Pb8Se3Te5 (P2/m); HSE06; theoretical largest energy gap near the Fermi level 0.845 eV; theoretical energy separation between the highest filled and lowest empty states 0.845 eV
PoSbI (C2/m), substitutional silicon on the antimony site (Si_Sb), substitution level 1/12; vdW-DF2; theoretical largest energy gap near the Fermi level 0.246 eV; theoretical energy separation between the highest filled and lowest empty states 0.000 eV
LiMoS2 (P-1); HSE06; theoretical largest energy gap near the Fermi level 1.634 eV; theoretical energy separation between the highest filled and lowest empty states 1.634 eV
Sn2BiSb3Te8 (Cm); B3PW91; theoretical largest energy gap near the Fermi level 0.992 eV; theoretical energy separation between the highest filled and lowest empty states 0.992 eV
Cu2PtC6N8H6 (P-3m1); r2SCAN+D3(BJ); theoretical largest energy gap near the Fermi level 2.455 eV; theoretical energy separation between the highest filled and lowest empty states 2.455 eV
enargite-type copper selenophosphate; r2SCAN0; theoretical largest energy gap near the Fermi level 2.307 eV; theoretical energy separation between the highest filled and lowest empty states 2.307 eV; vs experiment: optical gap = 1.4 eV (at room temperature, by diffuse reflectance, on a powder)
mercury(II) oxide (C2/c), substitutional zinc on the mercury site (Zn_Hg), substitution level 1/18; rVV10 (remark: doubtful: it relaxed to a cell whose proportions differ from the given one's by over 8%); theoretical largest energy gap near the Fermi level 1.020 eV; theoretical energy separation between the highest filled and lowest empty states 1.020 eV; vs experiment: undoped HgO (Pnma): band gap = 2.2 eV
La3Au3Bi4 (I-43d), substitutional germanium on the bismuth site (Ge_Bi), substitution level 1/16; HSE06; theoretical largest energy gap near the Fermi level 0.670 eV; theoretical energy separation between the highest filled and lowest empty states 0.000 eV
ScInN2 (Pmc21); HSE06; theoretical largest energy gap near the Fermi level 2.773 eV; theoretical energy separation between the highest filled and lowest empty states 2.773 eV
Ga2S2Te (I4_1md); HSE06; theoretical largest energy gap near the Fermi level 3.050 eV; theoretical energy separation between the highest filled and lowest empty states 3.050 eV
Na2Te2O7 (Imma); HSE06; theoretical largest energy gap near the Fermi level 2.686 eV; theoretical energy separation between the highest filled and lowest empty states 2.686 eV
Mg3Cd2Zn3O8 (Cm), substitutional sulfur on the oxygen site (S_O) (site 4 of 8), substitution level 1/16; GW (G₀W₀@r2SCAN); theoretical largest energy gap near the Fermi level 2.009 eV; theoretical energy separation between the highest filled and lowest empty states 2.009 eV
Sn4GeS4Se6 (P3m1); HSE06+D3(BJ); theoretical largest energy gap near the Fermi level 0.648 eV; theoretical energy separation between the highest filled and lowest empty states 0.648 eV
Mg3Zn4Se7 (R3m), neutral selenium vacancy (V_Se) (site 4 of 7), 42-atom supercell; r2SCAN+rVV10; theoretical largest energy gap near the Fermi level 1.987 eV; theoretical energy separation between the highest filled and lowest empty states 1.987 eV
MoOCl3 (P21/c); PBEsol0; theoretical largest energy gap near the Fermi level 3.232 eV; theoretical energy separation between the highest filled and lowest empty states 3.232 eV; maximum spin magnetic moment on a single atom 0.464 Bohr magnetons
wolframite-type gallium tantalate, substitutional zirconium on the gallium site (Zr_Ga), doped with 25% zirconium; rev-vdW-DF2; theoretical largest energy gap near the Fermi level 3.266 eV; theoretical energy separation between the highest filled and lowest empty states 0.000 eV; vs experiment: undoped GaTaO4 (P2/c): band gap = 4.61 eV (powder, diffuse reflectance)
InGa5Se5S (Cm); HSE06+D3(BJ); theoretical largest energy gap near the Fermi level 1.793 eV; theoretical energy separation between the highest filled and lowest empty states 1.793 eV
lithium monoarsenide (P2_1/c), neutral arsenic vacancy (V_As) (site 1 of 2), 32-atom supercell; HSE06; theoretical largest energy gap near the Fermi level 0.487 eV; theoretical energy separation between the highest filled and lowest empty states 0.000 eV
CsMgH3 (R-3m), O substituting for H (site 1 of 2), 11.1% O; DD-r2SCANH; theoretical largest energy gap near the Fermi level 3.059 eV; theoretical energy separation between the highest filled and lowest empty states 1.236 eV; net magnetic moment of the simulation cell (spin only) 1 Bohr magnetons; maximum spin magnetic moment on a single atom 0.694 Bohr magnetons
ilmenite-type LN, substitutional antimony on the niobium site (Sb_Nb), substitution level 1/8; HSE06; theoretical largest energy gap near the Fermi level 5.267 eV; theoretical energy separation between the highest filled and lowest empty states 5.267 eV; vs experiment: undoped LiNbO3 (R3c): optical gap = 3.78 eV (single crystal, indirect, non-reduced crystal, optical absorption)
InGaSe2 (P3m1), substitutional bismuth on the selenium site (Bi_Se) (site 4 of 4), substitution level 1/16; HSE03; theoretical largest energy gap near the Fermi level 0.476 eV; theoretical energy separation between the highest filled and lowest empty states 0.000 eV
BaVO3Cl (Pnma), substitutional nitrogen on the oxygen site (N_O) (2-fold site), substitution level 1/24; HSE06; theoretical largest energy gap near the Fermi level 1.974 eV; theoretical energy separation between the highest filled and lowest empty states 1.974 eV; net magnetic moment of the simulation cell (spin only) 1 Bohr magnetons; maximum spin magnetic moment on a single atom 0.568 Bohr magnetons
InAl5P2As4 (Pm); HISS; theoretical largest energy gap near the Fermi level 1.910 eV; theoretical energy separation between the highest filled and lowest empty states 1.910 eV
MgCd3Te4 (Cm), substitutional arsenic on the tellurium site (As_Te) (site 3 of 4), substitution level 1/24; HSE06; theoretical largest energy gap near the Fermi level 1.750 eV; theoretical energy separation between the highest filled and lowest empty states 0.000 eV